[WC] Si4GeC3 (space group P-43m), N substituting for C, 8.33% N: near-Fermi-level density of states (DOS, window half-width ≈ 0.4 eV) = 0.061 states/eV per atom
[r2SCAN] B2NP (space group R3m), (11-20) surface, 8.7 Å film: calculated minimum direct band gap = 1.231 eV
[PBE] (10-10) RuNi surface (space group R-3m), t_film = 3.8 Å: surface formation energy = 2.6 J m-2
[rev-vdW-DF2] orthorhombic PdS2 (space group Pbca), sheet, 2 layers: electron affinity (EA) = 4.7 eV
[PET-OMat-S (machine-learned potential)] (001) ZrTiO4 surface (space group P21), t_film = 15.4 Å: surface formation energy = 2.1 J m-2
[MACE-MPA-0 (machine-learned potential)] Fe4Co6MnPdNi4 (space group Fmmm): E_form = 0.0 eV per atom
[LDA] (11-20) CuAl7 surface (space group R-3m), t_film = 5.7 Å (remark: doubtful: it includes the strain energy of another functional's geometry): surface formation energy = 1.2 J m-2
[PET-OMat-S (machine-learned potential)] Pt2GeSi (space group Pmc21) (remark: without LO-TO splitting): maximum zone-center phonon frequency (no LO-TO splitting) = 370 cm-1
[PBE] W3Mo4 (space group C2/m): volume = 16 Å³ per atom
[r2SCAN] TiCrO4 (space group Pmn21): near-Fermi-level density of states (DOS, window half-width ≈ 0.4 eV) = 0.158 states/eV per atom, spin polarization near the Fermi level = 100 %, maximum local spin moment = 1.755 μ_B
[r2SCAN] (11-20) ZrTiN2 surface (space group P-6m2), t_film = 6.1 Å: near-Fermi-level density of states (DOS, window half-width ≈ 0.2 eV) = 0.445 states/eV per atom
[PBEsol] BaTa3O6 (space group R3m), Hf substituting for Ta, 16.7% Hf: a-axis length = 12.19 Å, unit cell dimension c = 2.866 Å, avg. dopant–NN distance (6 neighbors) = 2.186 Å, ΔV/V (per-atom volumes) = 0.972 %
[r2SCAN] WS2 (space group P63/mmc), two-dimensional (2D) nanosheet, 3-layer stack: valence band maximum below the vacuum level = 5.3 eV [experimental value: WS2 (R3m): ionisation energy = 5.74 eV (film, 1 layer)]
[optB88-vdW] Mg2Zn2S3Se (space group P3m1), (11-20) surface, 7.9 Å film: calculated minimum direct band gap = 2.847 eV
[HSE06@PBE] monoclinic Ga2S3 (space group Cc), (010) surface, 9.8 Å film: electron affinity (EA) = 4.1 eV
[MACE-MPA-0 (machine-learned potential)] (100) HfSnO4 surface (space group Cmmm), t_film = 6.7 Å: surface formation energy = 0.8 J m-2